ordered Na0.5Li0.5NbBr6 (Pc, monoclinic), ultrathin sheet, 2-layer
functional: GGA-PBE
remark: doubtful
VBM depth below vacuum: 6.60 eV

ordered AgTaS1.5Te1.5 (Amm2, orthorhombic), silver-site cadmium, substitution level 1/6
functional: GGA-PBE
substitution energy E_sub: -0.02 eV

AlGa5P3As3 (Pmm2, orthorhombic), neutral arsenic vacancy (site 3 of 3), 24-site supercell
functional: GGA-PBEsol
mean outward relaxation of the nearest neighbours around the defect: -0.175 Å
max. displacement of host atoms: 1.055 Å

GeBiSbTe4 (R3m, rhombohedral), neutral tellurium-on-germanium antisite defect, vs. pure elements, 28 atoms/cell
functional: PET-OMAD-S (machine-learned potential)
remark: doubtful: it includes the strain energy of another functional's geometry
formation energy E_f: 0.65 eV

TaWMo, (010) film, about 14 Å thick (on the ordered crystal's own axes), with Ti for the outermost Mo
functional: GGA-PBEsol
DOS within ~0.2 eV of E_F: 1.115 states/eV per atom

(100) trirutile ZnSb2O6 surface, t_film = 9.4 Å
functional: GGA-PBEsol
theoretical band-gap energy: 1.46 eV
experiment: bulk ZnSb2O6 (tri-rutile, P42/mnm): band gap 3.38 eV (single crystal, optical absorption)

ReW2NbS8 (Pmm2, orthorhombic)
functional: HSE06@PBE
remark: doubtful: the step to a band edge, which was taken from another method's bands, may not hold here
theoretical largest energy gap near the Fermi level: 1.102 eV
theoretical occupied-unoccupied gap: 1.102 eV

rocksalt AgCl (Fm-3m, cubic)
functional: GGA-PBEsol
unit-cell edge length a: 5.445 Å
ρ_calc: 5.898 g/cc
nearest-neighbor distance averaged over all atoms: 2.722 Å
closest atom–atom distance: 2.722 Å
experiment: a = 5.55 Å (cubic), density 5.56 g/cm³ (face centered cubic)

Hf3Ge2 (P4/mbm, tetragonal), hafnium-site titanium (4-fold site), substitution level 1/18
functional: MACE-MPA-0 (machine-learned potential)
substitution energy E_sub: 0.07 eV

ordered Hf0.4Zr0.6N (C2/m, monoclinic), neutral hafnium vacancy, vs. pure elements, 30 atoms/cell
functional: r²SCAN
remark: doubtful: it includes the strain energy of another functional's geometry
formation energy E_f: 2.09 eV

(10-10) Pb3SeTe2 surface (P-3m1, trigonal), t_film = 7.8 Å
functional: GGA-PBEsol
specific surface energy: 0.43 J/m²

TiMgO3, oxygen-site chlorine in a sheet, substitution level 1/18
functional: WC
net spin magnetisation per cell: 1 Bohr magnetons
highest spin magnetic moment among all atomic sites: 0.338 Bohr magnetons

SnSi2Ge3 (P3m1), Ta substituting for Sn, 1 in 4
functional: GGA-PBE
unit-cell edge length a: 4.045 Å
lattice constant c: 10.22 Å
average nearest-neighbor distance at the 4-coordinate dopant site: 2.530 Å
ΔV/V (per-atom volumes): -1.642 %

MgBr2, ultrathin sheet
functional: SevenNet-0 (machine-learned potential)
average in-plane Young's modulus Y_2D: 22.16 N/m

ScZrGa2 (Pmmm), (110) surface, 9.6 Å film
functional: GGA-PBEsol
nearest-neighbor distance averaged over all atoms: 2.841 Å
film thickness measured between the outermost atomic centers: 7.409 Å
closest atom–atom distance: 2.809 Å

GaAs, slab model of the (110) surface, ~10 Å thick, outermost As replaced by Sb
functional: r²SCAN
VBM depth below vacuum: 4.68 eV

(010) ordered BiSbTe2.5Se0.5 surface (Cm, monoclinic), t_film = 4.3 Å
functional: r²SCAN
remark: doubtful: it includes the strain energy of another functional's geometry
specific surface energy: 0.18 J/m²

PdTe2 (P-3m1), (10-10) surface, 14.1 Å film
functional: GGA-PBE
electron work function: 4.78 eV

ordered Sn0.5Ge0.5O2 (P21/c, monoclinic)
functional: HSE
theoretical band-gap energy: 2.90 eV

Ir3Ge7-type Mo3Sb7, antimony-site tin (7-fold site), 7.14% Sn-doped
functional: r²SCAN
DOS within ~0.4 eV of E_F: 0.864 states/eV per atom

BeGeAsP (Pm, monoclinic)
functional: SevenNet-0 (machine-learned potential)
V/N: 18.9 Å³ per atom

(11-20) ordered Hg0.5Zn0.5Se0.5Te0.5 surface (R3m, rhombohedral), t_film = 4.3 Å
functional: PBE+D3
VBM depth below vacuum: 5.37 eV

ordered MoSeTe0.5S0.5, molybdenum-site tantalum (next to 2 Mo, 2 S, 3 Se and 1 Te) in a sheet, substitution level 1/12
functional: r2SCAN+rVV10
substitution energy E_sub: -0.57 eV

Cu2GeSe3 (Cc)
functional: GGA-PBEsol
unit-cell edge length a: 6.749 Å
cell length b: 11.75 Å
lattice constant c: 6.799 Å
ρ_calc: 5.702 g/cc
nearest-neighbor distance averaged over all atoms: 2.373 Å
conventional unit-cell parameter β: 109.3 °
experiment: a = 6.77, b = 11.862, c = 6.771 Å (single crystal, 293 K, single-crystal X-ray diffraction, on the paper's own axes); Cu2GeSe3 (tetragonal): density 5.57 g/cm³ (experimental, not X-ray)

(11-20) AlGa2Sb3 surface (P3m1, trigonal), t_film = 4.4 Å
functional: r²SCAN
specific surface energy: 0.48 J/m²

Ni3FeB4 (Amm2, orthorhombic)
functional: GGA-PBEsol
theoretical band-gap energy: 0.00 eV

(010) ordered Sn0.5Si0.5O2 surface (P21212, orthorhombic), t_film = 4.9 Å
functional: DFT-LDA
remark: doubtful: it includes the strain energy of another functional's geometry
specific surface energy: 1.05 J/m²

(110) zincblende Si0.5Ge0.5 surface, hydrogen-terminated film, 9.9 Å thick
functional: GGA-PBEsol
VBM depth below vacuum: 4.44 eV

HfZrC2 (R-3m)
functional: GGA-PBE
remark: doubtful: it includes the strain energy of another functional's geometry
formation energy from the elements: -1.00 eV/atom

Ni4Pt3Fe2Mn3 (Pm, monoclinic)
functional: GGA-PBEsol
remark: not the ground state
DOS within ~0.4 eV of E_F: 1.348 states/eV per atom
spin polarisation in the vicinity of the Fermi level: 7.97 %
highest spin magnetic moment among all atomic sites: 2.982 Bohr magnetons

MgCNi3 (Pm-3m), B substituting for C, 1 in 8
functional: GGA-PBEsol
remark: doubtful
DOS within ~0.4 eV of E_F: 0.661 states/eV per atom

GeSi3O8 (Cmmm), neutral O vacancy (site 1 of 3), 24-atom cell
functional: DFT-LDA
theoretical largest energy gap near the Fermi level: 2.764 eV
theoretical occupied-unoccupied gap: 2.764 eV